Simulation summary

Ba2HfZrO6 (space group Fm-3m) | HSE | calculated least direct gap: 4.93 eV | density: 7.26 g/cm³ | energy above competing phases: 0 meV/atom
Na$_{2}$Mn$_{2}$OSe$_{2}$ (space group I4/mmm) | r2SCAN+rVV10 | calculated least direct gap: 1.89 eV
RbTl4F5 (space group I-4) | PBE0 | calculated least direct gap: 4.93 eV | density: 7.15 g/cm³
PbBiTe2Br (space group R3m) | HSE | calculated least direct gap: 1.68 eV
Sm$_{2}$O$_{3}$ (space group P$\bar{3}$m1) | HSE (remark: 4f levels left out) | calculated least direct gap: 5.92 eV; vs expt.: Sm2O3 (cubic, Ia-3): band gap = 5.0 eV
monoclinic Li2RbBr3 (space group Cc) | r2SCAN+rVV10 | calculated least direct gap: 4.91 eV
MgAlF$_{5}$ (space group Immm) | HSE | calculated least direct gap: 9.30 eV | density: 3.04 g/cm³
perovskite YRuO$_{3}$ | HSE | calculated least direct gap: 1.83 eV; vs expt.: band gap = 0.07 eV (temperature dependence of resistivity)
La$_{3}$SnSe$_{3}$ (space group C2) | r2SCAN+rVV10 | calculated least direct gap: 0.39 eV
MgCN$_{2}$ (space group R$\bar{3}$m) | HSE | calculated least direct gap: 5.94 eV
2H-CuScO2 (space group P63/mmc) | HSE | calculated least direct gap: 3.77 eV | density: 4.56 g/cm³ | energy above competing phases: -14 meV/atom; vs expt.: CuScO2 (3-layer polytype, R-3m): optical gap = 3.88 eV (powder, UV-vis absorption spectra)
LiBeBO3 (space group P21) | HSE | calculated least direct gap: 8.48 eV
TlLuF$_{6}$ (space group Amm2) | HSE | calculated least direct gap: 4.17 eV
Cu2TiO3 (space group C2/m) | HSE | calculated least direct gap: 2.88 eV | density: 4.89 g/cm³ | energy above competing phases: 44 meV/atom
Cs$_{2}$AgYCl$_{6}$ (space group Fm$\bar{3}$m) | HSE | calculated least direct gap: 5.80 eV
MgTe (space group Pm$\bar{3}$n) | HSEsol | calculated least direct gap: 2.99 eV | density: 3.07 g/cm³; vs expt.: MgTe (F-43m): band gap = 3.5 eV (quoted in the Experimental column of Table 1); MgTe (wurtzite, P63mc): density = 3.85 g/cm³
Rb$_{4}$SbBr (space group P4/mmm) | HSE | calculated least direct gap: 0.77 eV
SrIn$_{2}$P$_{2}$ (space group R$\bar{3}$m) | HSE | calculated least direct gap: 0.85 eV
Cs$_{2}$CuAuI$_{6}$ (space group I4/mmm) | HSE | calculated least direct gap: 1.29 eV
LiRuO3 (space group R3c) | HSE | calculated least direct gap: 1.81 eV
EuSi(PO$_{4}$)$_{2}$ (space group P$\bar{3}$) | HSE | calculated least direct gap: 4.42 eV | density: 4.41 g/cm³
KBa2Ta3O10 (space group I4mm) | HSE | calculated least direct gap: 3.96 eV
RbLiMnO$_{2}$ (space group I$\bar{4}$m2) | HSE | calculated least direct gap: 2.77 eV
Hg$_{6}$Si$_{3}$Te$_{11}$ (space group P1) | r²SCAN | calculated least direct gap: 1.39 eV
CsYbI$_{3}$ (space group Pnma) | HSE | calculated least direct gap: 3.43 eV
Na$_{2}$Pb$_{2}$O$_{3}$ (space group I2$_{1}$3) | HSE | calculated least direct gap: 1.99 eV | density: 6.83 g/cm³ | energy above competing phases: 32 meV/atom
half-Heusler TiIrSb | HSE | calculated least direct gap: 2.54 eV; vs expt.: smallest direct gap = 2.4 eV (powder, diffuse reflectance)
La3WN5 (space group I4/mcm) | HSE | calculated least direct gap: 1.64 eV
half-Heusler LiMgP | HSEsol | calculated least direct gap: 3.31 eV | density: 1.96 g/cm³ | energy above competing phases: -90 meV/atom
Cs$_{3}$AuO$_{3}$ (space group P$\bar{1}$) | HSE | calculated least direct gap: 3.42 eV | density: 6.17 g/cm³
pyrite-type NiS$_{2}$ (space group Pa$\bar{3}$) | r2SCAN+rVV10 | calculated least direct gap: 0.79 eV
CNCl$_{3}$ (space group Cmc2$_{1}$) | r2SCAN+D4 | calculated least direct gap: 4.37 eV